First-principles data

* Mg2TiAu2Ga2 (R-3m): DFT (PBEsol) density of electronic states g(E) within roughly 0.2 eV on either side of the Fermi level 0.543 states/eV per atom
* tetragonal Co1 Sb2 U1 (No. 129): DFT-LDA (remark: not the ground state; doubtful) E<sub>f</sub> -0.22 eV atom⁻¹
* tetragonal Au2 Cu1 Pd5 (No. 139), under uniaxial strain of +2.25% in the [100] direction: DFT (r2SCAN) lattice parameter c 7.881 Å, volumetric mass density 13.40 g/cm³, ⟨d<sub>NN</sub>⟩ 2.759 Å, d<sub>min</sub>(Cu–first shell) 2.759 Å, longest Cu–X distance (X = first-shell neighbor) 2.820 Å, average Poisson strain -0.823 %
* C16H11IO (P1): HSE06+D3 lattice parameter a 4.096 Å, lattice parameter b 6.484 Å, lattice parameter c 12.80 Å, volumetric mass density 1.765 g/cm³, ⟨d<sub>NN</sub>⟩ 1.180 Å
* tetragonal Mg4 Rb1 Sb3 (No. 123), under uniaxial strain of -1% in the [001] direction: PBE0 strain energy E<sub>s</sub> 0.275 meV atom⁻¹, uniaxial stress (tension positive) -0.320 GPa
* rhombohedral Cd6 Zn1 (No. 148): SevenNet-l3i5 (machine-learned potential) incompressibility 35 GPa
* Pd2Si (Fm-3m): PET-OMat-S (machine-learned potential) V/N 15.6 Å³/atom [measured: Pd2Si (P-62m): volume = 13.94 Å³/atom (diffraction)]
* orthorhombic Mg1 Pb2 Se3 (No. 71): DD-r2SCANH calculated min. direct gap 1.767 eV
* monoclinic As3 Pb1 Zn2 (No. 8): MACE-MPA-0 (machine-learned potential) V/N 25.7 Å³/atom
* C4H16Cl4FeN2 (P21/c), at 2 GPa: DFT-LDA maximum local spin moment 3.260 Bohr magnetons
* orthorhombic Sn3 Ta2 Ti3 Zr1 (No. 38): DFT (r2SCAN) V/N 19.5 Å³/atom
* cubic Fe7 In1 N2 (No. 225), under biaxial strain of +0.75% in the (001) plane: HISS (remark: doubtful) net magnetic moment μ 1.77 Bohr magnetons per atom